Task: estimate the SOGGA result for Al$_3$P$_2$Sb in I$\bar{4}$m2 ((001) in-plane biaxial strain of +2%).
Answer: energy relative to the unstrained structure 5.611 meV atom⁻¹ and half-trace of the in-plane stress tensor (compression negative) 1.944 GPa

Q: What does r2SCAN+D3(BJ) give for ZrTiSe$_4$ in P2/m (-3% strain applied along the [010] axis)?
A: The V/N is 23.3 Å3/atom.
In experiments on unstrained ZrTiSe4 (P2/m), the volume is 23.13 Å³/atom (diffraction).

Q: What does DFT-PBEsol give for SrCd5O6 in C2/m?
A: The Debye temperature (elastic) is 358.7 K.

Task: estimate the PET-MAD-S 1.6+D3(BJ) (machine-learned potential) result for MgCdZn2S4 in P-42m.
Answer: lowest ω$_{opt}$(Γ) (< 0 if imaginary) 70.19 cm^-1, isotropic average of the lattice thermal conductivity tensor at 300 K 11.47 W/(m K), lattice thermal conductivity perpendicular to the c axis at 300 K 11.46 W/(m K), lattice thermal conductivity in the c direction at 300 K 11.51 W/(m K) and mean κ$_{lat}$ of the monoisotopic crystal at T = 300 K 12.06 W/(m K)

Task: estimate the DFT-r2SCAN result for Ti$_2$Zn in P6$_3$/mmc (fixed Ti$_2$Al cell).
Answer: spin polarization ratio near the Fermi energy 10.62 % and maximum atom-resolved spin moment 1.143 Bohr magnetons

Task: estimate the WC result for LuTiSn in P4/nmm.
Answer: computed E$_g$ 0.00 eV

Task: estimate the DFT-HSE06 result for V$_2$B$_3$ in Cmcm (+2% strain applied along the [100] axis).
Answer: density of states within about 0.2 eV of the Fermi energy 0.302 states/eV per atom, energy relative to the unstrained structure 5.105 meV atom⁻¹ and stress along the uniaxial loading direction (positive for tension) 9.982 GPa

Q: What does SevenNet-l3i5 (machine-learned potential) give for AlB$_2$P$_2$Sb in P3m1?
A: The V/N is 16.3 Å3/atom.

Q: What does rVV10 give for YHI2 in P63/mmc?
A: The bulk modulus is 28 GPa.

Q: What does DFT-PBEsol give for LaFeNiSi$_2$ in I$\bar{4}$m2 (remark: without LO-TO splitting)?
A: The highest-frequency Γ mode without LO–TO splitting is 383 cm^-1.

Q: What does DFT-PBEsol give for Mg$_2$SeTe in I$\bar{4}$2d?
A: The Voigt–Reuss–Hill shear modulus is 13.21 GPa, the polycrystalline Young's modulus (Hill) is 35.86 GPa, the elastic stiffness constant C$_{11}$ is 52.05 GPa, the elastic stiffness constant C$_{12}$ is 36.83 GPa and the elastic stiffness constant C$_{13}$ is 36.87 GPa.

Task: estimate the DFT-HSE06 result for CoPtSe$_4$ in P2/m (remark: doubtful: it includes the strain energy of another functional's geometry).
Answer: ΔE$_f$ -0.38 eV/atom